We ran mBEEF on V2W2Si3Ge (Pm) (remark: doubtful: it includes the strain energy of another functional's geometry) and found that its formation energy is -0.1 eV/atom.
When intermetallic Hf2Ta3Pt (R-3m) is calculated with PET-OMat-S (machine-learned potential), the bulk modulus is 161 GPa.
We ran HSE12s on MnGaGe (P4/nmm) (+2.25% shear strain between [110] and [001]) (remark: doubtful; without LO-TO splitting) and found that its highest zone-center phonon frequency is 238 cm-1.
When the rubidium sodium lithium iodide Rb3NaLiI5 (Imm2) is calculated with PBEsol, the volume is 39 Å³/atom.
When ErPtSb (F-43m) is calculated with PBEsol, the lattice constant a is 6.522 Å, the density is 11.59 g/cm³ and the mean distance to the nearest neighbour is 2.824 Å.
We ran r²SCAN on B1 TaC ((110) biaxial strain, ε∥ = -1.5%, ε⊥ = 0) and found that its lowest optical phonon at the zone centre (negative if imaginary) is 562.3 cm⁻¹.
When AuLiSrGeS2Se2 (P1) is calculated with rev-vdW-DF2, the hole mass (harmonic mean over directions) is 0.448 m_e.
We ran GFN1-xTB (tight binding) on Ti2W2S7Se (P3m1) (ε_biax = +3% in the (0001) plane) (remark: doubtful: it relaxed to a cell whose proportions differ from the given one's by over 8%) and found that its computed band gap is 0.0 eV.
When GeSi2 (Imma) (-0.5% uniaxial deformation along [010]) is calculated with PET-OMat-S (machine-learned potential), the mean lattice thermal conductivity at 300 K is 49.37 W/(m K) and the mean lattice thermal conductivity at 300 K with a single isotope of each element is 55.17 W/(m K).
When the zirconium tantalum silicide ZrTaSi (P-62m) is calculated with OFR2 (remark: doubtful: it includes the strain energy of another functional's geometry), the formation energy is -0.6 eV/atom.
When Au4Se4IBr3 (P1) is calculated with PET-MAD-S 1.6 (machine-learned potential), the lowest optical phonon at the zone centre (negative if imaginary) is 14.24 cm⁻¹.
When Zr5Mo (C2/m) (-1.2% biaxial strain in the (001) plane) is calculated with r²SCAN, the volume is 22 Å³/atom.
We ran r2SCAN+D3(BJ)-ATM on SrTeSO6 (R3) and found that its static dielectric constant is 4.
We ran PBEsol+DMFT on HfCoGe2 (P4/nmm) and found that its largest lasting moment of a d shell in the paramagnet is 0.197 μB, its largest instantaneous moment of a d shell is 1.407 μB and its mass enhancement of the quasiparticles is 1.248.
Experiment gives MgO (Fm-3m) a volume of 9.34 Å³/atom (diffraction). When the magnesium oxide MgO is calculated with PBEsol, the volume is 9 Å³/atom.
When the hafnium zirconium niobium nitride HfZr2NbN4 (P3m1) is calculated with PET-OMat-S (machine-learned potential), the lowest optical phonon at the zone centre (negative if imaginary) is 95.03 cm⁻¹.
When Ti2CoGe (F-43m) is calculated with RPA@PBEsol (remark: doubtful: it includes the strain energy of another functional's geometry), the formation energy is -0.2 eV/atom.
When the cesium rubidium beryllium arsenide Cs2Rb2BeAs2 (R-3m) is calculated with r²SCAN (remark: doubtful), the mean electronic relative permittivity is 4.415 and the long-wavelength refractive index (mean over directions) is 2.101.
We ran RPA@r2SCAN on AlBP2 (P3m1) and found that its formation energy is -0.4 eV/atom.
When H5NBr2 (Imm2) is calculated with PET-MAD-S 1.6+D3(BJ) (machine-learned potential), the lowest optical phonon at the zone centre (negative if imaginary) is 53.55 cm⁻¹.
We ran PBEsol on Na2YScS4 (P2/m) and found that its transverse speed of sound in a polycrystal is 3.325 km/s and its elastic Debye temperature is 398.2 K.
We ran HSE06 on Cd4SSeTe2 (P-42m) (+6.75% shear strain between [001] and [100]) (remark: without LO-TO splitting) and found that its highest zone-center phonon frequency is 238 cm-1.
When Ga4PAs2Sb (Amm2) is calculated with GFN1-xTB (tight binding), the volume is 25 Å³/atom.
When Cu2AgAsTe4 (I-42m) is calculated with PBEsol, the density of states within about 0.2 eV of the Fermi level is 0.310 states/eV per atom, the shear modulus (Hill average) is 17.63 GPa, the Young's modulus (Hill average) is 47.91 GPa, the elastic constant C11 is 72.43 GPa, the elastic constant C12 is 51.65 GPa and the elastic constant C13 is 48.29 GPa.